DFT results

[DFT (PBEsol)] MnFe2Ni9 (P-3m1, trigonal), (0001) in-plane biaxial strain of -1.5%: unit-cell parameter a = 4.868 angstrom, unit cell dimension c = 6.109 angstrom, density = 9.205 g/cc, average nearest-neighbor distance = 2.429 angstrom, minimum first-shell distance around Fe = 2.434 angstrom, maximum distance from Fe to its first-shell neighbors = 2.470 angstrom
[PBE+D3(BJ)] HfZrCl8 (P2): enthalpy of formation = -1.96 eV/atom
[PET-MAD-S 1.6 (machine-learned potential)] YInGa2N4 (Pmmm, orthorhombic): enthalpy of formation = -0.42 eV/atom
[GW (G₀W₀@PBEsol)] ordered Ga0.25Al0.75N (P3m1, trigonal), (0001) in-plane biaxial strain of -1.5%: theoretical minimum vertical band gap = 4.893 eV [expt.: Ga0.25Al0.75N (alloy, wurtzite, P63mc): band gap 5.25 eV (film, 300 K, deep-UV photoluminescence)]
[r2SCAN meta-GGA] Cs3RbPt2Cl12 (P-4m2, tetragonal): volume per atom = 29.9 A^3/atom
[SevenNet-0 (machine-learned potential)] R8 Si, biaxially strained by +1% in the (0001) plane, cell otherwise fixed: strain energy = 1.576 meV/atom, direction-averaged in-plane stress σip (positive for tension) = 1.355 GPa
[HSE06+D3(BJ)] TaVO5 (Pm, monoclinic): theoretical E_gap = 2.07 eV
[MACE-MPA-0 (machine-learned potential)] Ti2WNiSi4 (Pm, monoclinic), biaxially strained by -3% in the (100) plane, cell otherwise fixed: strain energy = 29.67 meV/atom, direction-averaged in-plane stress σip (positive for tension) = -12.24 GPa
[MACE-MPA-0 (machine-learned potential)] YHF (F-43m, cubic), external pressure of 8 GPa: lowest zone-centre optic mode frequency (negative when imaginary) = 222.0 1/cm
[LAK] FeSi2 (P4/mmm), -1.5% uniaxial strain along [100]: volume per atom = 12.2 A^3/atom [expt.: unstrained FeSi2 (P4/mmm): volume 12.88 Å³/atom (diffraction)]
[DFT (PBEsol)] RbCuTe (P4/nmm, tetragonal), (001) in-plane biaxial strain of +1%: lowest zone-centre optic mode frequency (negative when imaginary) = -38.91 1/cm
[DFT-LDA] delta-WN (P-6m2), +1% biaxial strain in the (0001) plane: volume per atom = 10.1 A^3/atom [expt.: unstrained WN (P-6m2): volume 10.23 Å³/atom (diffraction)]